Computed values

ScAl4N5 (space group I-4m2, tetragonal), neutral Al interstitial, 50-atom supercell; HSE; calculated maximum gap around the Fermi energy: 1.696 eV; calculated E_LUMO − E_HOMO: 0.709 eV; total spin moment ms of the cell: 1 μ_B; maximum site-projected spin moment: 0.226 μ_B; vs expt.: Al0.8Sc0.2N (alloy, P63mc): band gap = 5.0 eV (film, absorption edge from spectroscopic ellipsometry)